First-principles data

Calculations on Mn2GeB in Pmn21 with PBEsol yield a net magnetization of 0.79 μB per atom. With PBE, we obtain for Ca<sub>3</sub>Ni<sub>3</sub>Cu<sub>5</sub>Sn<sub>4</sub> in P6<sub>3</sub>mc a net magnetization of 0.00 μB per atom. Calculations on CaMnF<sub>4</sub> in I4/mcm (+2.4% (001) biaxial strain) with PBEsol+U yield a net magnetization of 0.83 μB per atom. Calculations on FeCoNi2B2 in Fmm2 (+2.4% uniaxial strain along [010]) with RPBE yield a net magnetization of 0.56 μB per atom. Calculations on CoZnTe2 in P-4m2 with PBEsol+U yield a net magnetization of 0.00 μB per atom. Calculations on CuO<sub>2</sub> (copper peroxide) in Fd-3m (under an applied pressure of 8 GPa) with r2SCAN yield a net magnetization of 0.33 μB per atom. With BLYP, we obtain for MgCo<sub>2</sub>O<sub>3</sub> in P3m1 a net magnetization of 1.00 μB per atom. With PBEsol, we obtain for ErTa in P-6m2 a net magnetization of 1.31 μB per atom. Calculations on CaAgFeF<sub>6</sub> in P-31c with PBE+U yield a net magnetization of 0.56 μB per atom. With rev-vdW-DF2, we obtain for VSnSSe<sub>3</sub> in P3m1 (at the lattice parameters of VPtSSe<sub>3</sub>) a net magnetization of 0.20 μB per atom. In experiments on LiFePO4 (Pnma), the saturation moment per atom is 0.6286 μB (orthorhombic olivine, single crystal, in a saturating field, 5 K, pulsed-field magnetization). Calculations on LiFePO<sub>4</sub> (LFP) in Pnma with LDA yield a net magnetization of 0.57 μB per atom. With LDA+U, we obtain for Ni<sub>3</sub>SO<sub>6</sub> in R3 (+0.75% (0001) biaxial strain) (remark: not the ground state) a net magnetization of 0.60 μB per atom.